DFT results

Task: estimate the vdW-DF-C09 result for C₂H₆O₆ (space group P2₁/c, monoclinic).
Answer: calculated minimum vertical band gap 3.809 eV

Q: What does r2SCANh give for ZrSnS₂Se₂ (space group Cm, monoclinic) (ε_biax = +3% in the (010) plane)?
A: The calculated minimum vertical band gap is 0.505 eV.

Task: estimate the HSE06 result for PdSiSe₃ (space group C2/m, monoclinic) (under uniaxial strain of +2% in the [100] direction, other dimensions fixed).
Answer: calculated minimum vertical band gap 2.173 eV

Q: What does HSE06+D3 give for C14H14N4O4 (space group P-1)?
A: The calculated minimum vertical band gap is 3.196 eV.

Q: What does GW (G0W0 from r2SCAN) give for Fe₂As₂N₃Br₃ (space group P1, triclinic)?
A: The calculated minimum vertical band gap is 1.292 eV.

Q: What does rVV10 give for C8H4N2Se2 (space group P21/c) (at 0.5 GPa)?
A: The calculated minimum vertical band gap is 2.584 eV.

Task: estimate the r2SCAN result for LiLuNiSn (space group F-43m).
Answer: calculated minimum vertical band gap 1.006 eV

When unstrained Cu2CdGeS4 (orthorhombic, Pmn21) is measured, the band gap is 2.05 eV.
Q: What does HSE06 give for wurtzite-stannite copper cadmium germanium sulfide (ε_biax = -1% in the (010) plane)?
A: The calculated minimum vertical band gap is 1.836 eV, the energy relative to the unstrained structure is 1.474 meV atom⁻¹ and the avg. in-plane stress (+ = tension) is -1.289 GPa.

Q: What does WC give for Rb₂AgTlF₆ (space group Fm-3m, cubic)?
A: The calculated minimum vertical band gap is 0.377 eV.

As measured, WS2 (P63/mmc) has a smallest direct gap of 1.97 eV (roughly, as the A exciton's energy, at an unstated temperature, by spectroscopic ellipsometry, on exfoliated multilayer flakes).
Task: estimate the r2SCAN+rVV10 result for tungstenite (tungsten disulfide) (space group P6₃/mmc, hexagonal).
Answer: calculated minimum vertical band gap 1.890 eV

Experimentally, WSe2 (P63/mmc) has a smallest direct gap of 1.69 eV (as the energy of the A exciton, extrapolated to 0 K, by reflectance contrast spectroscopy, on a flake 20 nm thick).
Task: estimate the GW (G0W0 from PBEsol) result for tungsten diselenide (space group P-6m2, hexagonal) (P = 4 GPa).
Answer: calculated minimum vertical band gap 2.278 eV

As measured, GaS (3-layer polytype, R-3m) has a band gap of 2.55 eV (film, room-temperature photoluminescence).
Task: estimate the r2SCAN+D3(BJ) result for gallium(II) sulfide (space group R-3m, rhombohedral) (+2.4% uniaxial strain parallel to [11-20]).
Answer: calculated minimum vertical band gap 1.858 eV

Q: What does DD-PBE0 give for C₂₆H₂₀N₂O₄Se₄ (space group C2/c, monoclinic) (keeping the C₂₆H₂₀N₂O₄S₄ lattice)?
A: The calculated minimum vertical band gap is 2.187 eV.

Q: What does HSE06 give for BaPbTi2O6 (space group Amm2) (at 5 GPa)?
A: The calculated minimum vertical band gap is 3.451 eV.

Task: estimate the PBEsol result for Ti2FePdSb2 (space group I-42d) (at 10 GPa).
Answer: calculated minimum vertical band gap 0.891 eV

Q: What does r2SCAN+D3(BJ) give for C₁₈H₁₄O₂Te₂ (space group P-1, triclinic)?
A: The calculated minimum vertical band gap is 0.914 eV.